First-principles data

- barium ruthenium trioxide (space group P63mc), point defect F_O, 16.7% F: DFT-r2SCAN unit cell dimension a 5.778 Å, length of lattice vector c 5.050 Å, average distance from the dopant site to its 2 nearest neighbors 2.182 Å, ΔV_atom/V_atom -0.351 %
- VS2N3Cl2 (space group P-1): r2SCAN+D3(BJ) unit cell dimension a 5.641 Å, cell length b 6.899 Å, length of lattice vector c 7.709 Å [measured: a = 5.713, b = 6.957, c = 7.729 Å (single crystal, single-crystal X-ray diffraction, on the paper's own axes)]